Computed values

- Zr2TiS2Se4 (P3m1): HSE06+D3(BJ) theoretical largest E_g near the Fermi energy 0.635 eV, theoretical energy gap between occupied and unoccupied states 0.635 eV
- Ga4AlAs5 (I-4), Pb substituting for Al (PbAl), 1 in 4: DFT (LDA) theoretical largest E_g near the Fermi energy 0.408 eV, theoretical energy gap between occupied and unoccupied states 0.000 eV [experiment: Al0.2Ga0.8As (alloy, F-43m): band gap 1.76 eV (film, low temperature, -400 mV bias, photocurrent onset)]
- C2A (Ima2): GW (G₀W₀@r²SCAN) theoretical largest E_g near the Fermi energy 5.736 eV, theoretical energy gap between occupied and unoccupied states 5.736 eV
- tetragonal zircon BiVO4 (I41/amd), Ti substituting for V, 1 in 6: DFT-PBEsol theoretical largest E_g near the Fermi energy 2.209 eV, theoretical energy gap between occupied and unoccupied states 0.000 eV
- 1T-SnSe2 (P-3m1): HISS theoretical largest E_g near the Fermi energy 1.589 eV, theoretical energy gap between occupied and unoccupied states 1.589 eV [experiment: band gap 1.0 eV]
- wurtzite-stannite Cu2HgSiS4: DD-PBE0 theoretical largest E_g near the Fermi energy 1.369 eV, theoretical energy gap between occupied and unoccupied states 1.369 eV
- wurtzite-stannite MgCu2SiSe4, Be substituting for Cu (BeCu), 1 in 8: mBEEF theoretical largest E_g near the Fermi energy 1.405 eV, theoretical energy gap between occupied and unoccupied states 0.000 eV
- In4Al2P5Sb (P1), Sn substituting for P (site 4 of 5), 1 in 10: DFT-HSE06 (remark: doubtful: a missing or small moment may come from starting with too little spin, or none) theoretical largest E_g near the Fermi energy 0.616 eV, total spin magnetic moment of the cell 0.000 μ_B, highest spin magnetic moment among all atomic sites 0.000 μ_B
- In3Al2AsSb4 (C2), Bi substituting for Sb (BiSb) (site 3 of 4), 1 in 12: DFT-HSE06 theoretical largest E_g near the Fermi energy 0.677 eV, theoretical energy gap between occupied and unoccupied states 0.677 eV
- pseudobrookite-type dialuminium titanium pentaoxide, Ni substituting for Al (NiAl), 25% Ni: DFT (LDA) (remark: doubtful) theoretical largest E_g near the Fermi energy 0.415 eV
- Ra2AuInO4 (P4/mmm), Pb substituting for Au (PbAu), 1 in 4: DFT-HSE06 (remark: doubtful: the cell's symmetry or starting geometry may have kept it from a lower structure) theoretical largest E_g near the Fermi energy 0.869 eV, theoretical energy gap between occupied and unoccupied states 0.000 eV
- Cu2CoCrO4 (C2/m), vanadium substituting for Cr, 1 in 4: DFT-HSE06 theoretical largest E_g near the Fermi energy 2.354 eV, theoretical energy gap between occupied and unoccupied states 2.354 eV, total spin magnetic moment of the cell 1 μ_B, highest spin magnetic moment among all atomic sites 2.569 μ_B
- kesterite BeCu2SnSe4, Ga substituting for Sn (GaSn), 1 in 4: WC (remark: doubtful) theoretical largest E_g near the Fermi energy 0.228 eV
- Sc5Ga3N8 (P2/m), In substituting for Ga (InGa) (site 2 of 2), 1 in 6: GW (G₀W₀@r²SCAN) theoretical largest E_g near the Fermi energy 2.271 eV, theoretical energy gap between occupied and unoccupied states 2.271 eV
- MgZn3O4 (P21/m), N substituting for O (next to 3 Mg and 3 Zn), 1 in 16: PBE0 theoretical largest E_g near the Fermi energy 1.785 eV, theoretical energy gap between occupied and unoccupied states 0.000 eV, total spin magnetic moment of the cell 1 μ_B, highest spin magnetic moment among all atomic sites 0.588 μ_B [experiment: Mg0.25Zn0.75O (alloy, wurtzite, P63mc): band gap 3.8 eV (film, 300 K, optical absorption)]
- ScBiS3 (P21/m), P substituting for S (next to 3 Bi), 1 in 24: DFT-HSE06 theoretical largest E_g near the Fermi energy 1.057 eV, theoretical energy gap between occupied and unoccupied states 1.057 eV, total spin magnetic moment of the cell 1 μ_B, highest spin magnetic moment among all atomic sites 0.557 μ_B
- Mg3Pb4S3Se4 (R3m): DFT-HSE06 theoretical largest E_g near the Fermi energy 0.788 eV, theoretical energy gap between occupied and unoccupied states 0.788 eV
- CdAt2 (C2/m), In substituting for Cd, 1 in 12: rVV10 theoretical largest E_g near the Fermi energy 0.589 eV, theoretical energy gap between occupied and unoccupied states 0.000 eV
- MgZnO2 (Pmc21), neutral H at an interstitial site (H_{i}), 32-atom cell: DFT-PBEsol theoretical largest E_g near the Fermi energy 1.337 eV, theoretical energy gap between occupied and unoccupied states 0.000 eV [experiment: MgZnO2 (alloy, P63mc): band gap 4.5 eV (film)]
- KCuH2 (C2/m): DFT-HSE06 theoretical largest E_g near the Fermi energy 2.240 eV, theoretical energy gap between occupied and unoccupied states 2.240 eV
- CsMg4PAs2 (P4/mmm), neutral P interstitial, 32-atom cell: DFT-HSE06 theoretical largest E_g near the Fermi energy 1.270 eV, theoretical energy gap between occupied and unoccupied states 0.000 eV
- Cu2InGaO4 (P-3m1), neutral interstitial Cu (Cu_{i}), 32-atom cell: DFT (LDA) theoretical largest E_g near the Fermi energy 0.238 eV, theoretical energy gap between occupied and unoccupied states 0.000 eV
- cinnabar (mercury(II) sulfide), Mo substituting for Hg (MoHg), 1 in 12: r²SCANh (remark: doubtful: the moment doesn't fit the electron count, so bands are partly filled on this k-mesh) theoretical largest E_g near the Fermi energy 1.126 eV, theoretical energy gap between occupied and unoccupied states 0.000 eV, total spin magnetic moment of the cell 2.5 μ_B, highest spin magnetic moment among all atomic sites 2.016 μ_B [experiment: undoped HgS (hexagonal, P3121): band gap 2.0 eV (300 K)]
- silicon(IV) oxide (P21/c): DFT-PBEsol theoretical largest E_g near the Fermi energy 5.642 eV, theoretical energy gap between occupied and unoccupied states 5.642 eV [experiment: SiO2 (phase not stated): band gap 9.0 eV (indirect)]
- MgCu2SiS4 (Pmn21), Ag substituting for Cu, 12.5% Ag: DFT-r2SCAN theoretical largest E_g near the Fermi energy 2.159 eV, theoretical energy gap between occupied and unoccupied states 2.159 eV [experiment: undoped MgCu2SiS4 (Pmn21): band gap 3.2 eV (powder, UV/Vis/NIR diffuse reflectance)]
- Ga2Se2Te (I41md), Al substituting for Ga (AlGa), 25% Al: DD-RSH-CAM theoretical largest E_g near the Fermi energy 2.912 eV, theoretical energy gap between occupied and unoccupied states 2.912 eV
- Tl2HgSiTe4 (I-42m): revPBE0 theoretical largest E_g near the Fermi energy 1.788 eV, theoretical energy gap between occupied and unoccupied states 1.788 eV
- MgCd2Se3 (Cm), As substituting for Se (AsSe) (site 2 of 6), 1 in 12: DFT-HSE06 (remark: doubtful: the run may have ended in a false, metastable or unconverged electronic or spin state) theoretical largest E_g near the Fermi energy 1.468 eV, total spin magnetic moment of the cell 0.000 μ_B, highest spin magnetic moment among all atomic sites 0.000 μ_B
- copper(II) metasilicate (P21/m): DFT-HSE06 (remark: not the ground state; doubtful) theoretical largest E_g near the Fermi energy 3.850 eV [experiment: CuSiO3 (dehydrated dioptase, R-3): band gap 3.52 eV (powder, 300 K, UV-VIS reflectance)]
- Ga3P2As (Cc), neutral As-on-Ga antisite defect (AsGa) (site 2 of 3), 36-atom cell: DFT-HSE06 (remark: doubtful) theoretical largest E_g near the Fermi energy 0.714 eV
- rutile magnesium difluoride, O substituting for F (OF), 12.5% O: DFT-HSE06 theoretical largest E_g near the Fermi energy 4.035 eV, theoretical energy gap between occupied and unoccupied states 4.035 eV, total spin magnetic moment of the cell 1 μ_B, highest spin magnetic moment among all atomic sites 0.814 μ_B [experiment: undoped MgF2 (P42/mnm): optical gap 11.8 eV (single crystal, approximate one-photon absorption edge)]
- Ga3Al5As8 (Pmm2), neutral As vacancy (site 5 of 6), 64-atom cell: DFT-HSE06 theoretical largest E_g near the Fermi energy 1.264 eV, theoretical energy gap between occupied and unoccupied states 0.000 eV